Simulation summary

* ordered Mg0.125Cd0.875O (#160): GGA-PBEsol (remark: doubtful: it includes the strain energy of another functional's geometry) formation enthalpy -1.20 eV per atom
* spinel MnNi2O4: GGA-PBEsol (remark: not the ground state) density 5.846 g/cm^3, ⟨d_NN⟩ 1.889 Å, a 8.128 Å, mean distance between the nickel site and the 6 closest atoms 1.980 Å
* Au3InBi4 (#164): PET-MAD-S 1.6 (machine-learned potential) formation enthalpy 0.00 eV per atom
* Ga3AlAsSb3 (P3m1), +2% biaxial strain in the (10-10) plane, other dimensions held: GGA-PBEsol electronic density of states near the Fermi level (within about 0.2 eV) 0.037 states/eV per atom
* wurtzite SiGe (P63mc): PET-OMAD-S (machine-learned potential) Hill shear modulus 47.14 GPa, isotropic Young's modulus in the Voigt–Reuss–Hill (VRH) scheme 117.5 GPa, energy relative to the Cm phase 0.35 meV/atom
* TaTiC2 (#187): PET-MAD-S 1.6 (machine-learned potential) V/N 11.6 Å^3/atom
* Ga4PAs3 (Pmm2): GW (G₀W₀@PBE) calculated minimum direct band gap 1.216 eV; vs expt.: Ga4PAs3 (alloy, F-43m): band gap = 1.72 eV (film, photoluminescence)
* Nb2O5 (Pmmn): r²SCAN harmonic average of the effective mass of holes over crystal directions 2.138 m0
* RbMn2AsSe (#119): GGA-PBEsol (remark: not the ground state) V/N 27.0 Å^3/atom
* antifluorite Li2S (Fm-3m): GGA-PBE ε(0) 7.7
* ordered Sn0.25Ge0.75S (#12), -1% biaxial strain in the (001) plane: r²SCAN+rVV10 calculated E_gap 0.00 eV; vs expt.: Sn0.25Ge0.75S (Pnma): band gap = 1.4 eV (nanostructure, diffuse reflectance)
* In2B5P2Sb5 (Cm): GGA-PBEsol mean distance between the boron site and the 4 closest atoms 2.211 Å